Simulation summary

We ran r²SCAN on cubic perovskite CsCdBr3 in Pm-3m and found that its formation energy is -1.48 eV/atom. In experiments on CsCdBr3 (P63/mmc), the formation enthalpy is -743 kJ/mol (powder, 298.1 K, solution calorimetry).